{"formula": "Ti7Nb3", "case": "(100) thin film, roughly 13 angstroms thick, using the ordered phase's crystallographic axes, outermost titanium atoms replaced by tantalum", "xc": "DFT-r2SCAN", "work function Φ [eV]": 3.68}
{"formula": "Ga7Te10", "sg": "#155", "xc": "PET-MAD-S 1.6 (machine-learned potential)", "formation enthalpy [eV per atom]": -0.42, "expt.": "formation enthalpy -958 kJ/mol (relying on a tabulated enthalpy of Ga₂Te₃, at 298 K, by the electromotive force method)"}
{"formula": "Cs4Rb2SbBi", "sg": "#187", "case": "K dopant on a Cs site (next to 1 Bi, 4 Cs, 3 Rb and 3 Sb), 1 out of 16", "xc": "DFT-PBEsol", "DOS near E_F (about ±0.4 eV) [states/eV per atom]": 0.665}
{"formula": "Ba4SbSe2Br", "sg": "#139", "xc": "DFT-HSE06", "calculated largest energy gap near the Fermi level [eV]": 1.033, "calculated energy separation between the highest filled and lowest empty states [eV]": 1.033}
{"formula": "(10-10)-oriented Ca3PdAl3Ge2 surface", "sg": "#189", "case": "d_slab = 12.0 Å", "xc": "r²SCAN+SOC", "remark": "doubtful: it includes the strain energy of another functional's geometry", "surface energy per unit area [J m-2]": 1.09}
{"formula": "iron germanide", "sg": "#221", "xc": "PBEsol+DMFT", "maximum PM-phase persistent d-shell moment [μB]": 0.189, "max. d-shell μ_inst [μB]": 1.678, "effective mass enhancement": 1.373}
{"formula": "ScNiC2", "case": "(100) thin film, thickness t ≈ 8 Å", "xc": "rMS-RPBEl", "work function Φ [eV]": 3.49}
{"formula": "Ga4Al3P4As3", "sg": "Cm", "case": "neutral O interstitial, 42-atom cell", "xc": "HSEsol", "calculated largest energy gap near the Fermi level [eV]": 2.087, "calculated energy separation between the highest filled and lowest empty states [eV]": 2.087}
{"formula": "CuAg3Ge2S6", "sg": "P1", "xc": "DFT-r2SCAN", "directional harmonic mean hole mass ⟨1/m_h*⟩⁻¹ [m_0]": 0.531, "formation energy referenced to the Cc phases of Cu2GeS3 and Ag2GeS3 [meV atom⁻¹]": 5.611}
{"formula": "(001)-oriented AuSnSb surface", "sg": "#198", "case": "d_slab = 6.6 Å", "xc": "WC", "remark": "doubtful: the cells may differ in a second way, such as a distortion that only some of them made, so their differences needn't come from the stated change", "DOS near E_F (about ±0.2 eV) [states/eV per atom]": 0.277}
{"formula": "(100)-oriented BaNiGa3 surface", "sg": "#107", "case": "d_slab = 11.0 Å", "xc": "DFT-PBEsol", "work function Φ [eV]": 3.42}
{"formula": "Ba2OsH6", "sg": "Fm-3m", "case": "(111) surface, 18.4 Å film", "xc": "MACE-MPA-0 (machine-learned potential)", "surface energy per unit area [J m-2]": 0.36}
{"formula": "Ca2AgIn8", "sg": "#123", "case": "neutral Ag monovacancy, 44-atom host supercell, chemical potentials taken from the elemental phases", "xc": "DFT-r2SCAN", "formation energy [eV]": 0.34}
{"formula": "Pt6ZnSb", "sg": "#123", "case": "neutral C at an interstitial site, 32-atom host supercell, chemical potentials taken from the elemental phases", "xc": "r²SCAN+SOC", "remark": "doubtful: it includes the strain energy of another functional's geometry", "formation energy [eV]": 2.60}
{"formula": "In5Ga3NAs7", "sg": "R3", "xc": "DFT-PBEsol", "average volume per atom [A^3/atom]": 22.1}
{"formula": "(010)-oriented Cu2SiS2Se surface", "sg": "#44", "case": "d_slab = 11.0 Å", "xc": "PET-MAD-S 1.6 (machine-learned potential)", "surface energy per unit area [J m-2]": 0.35}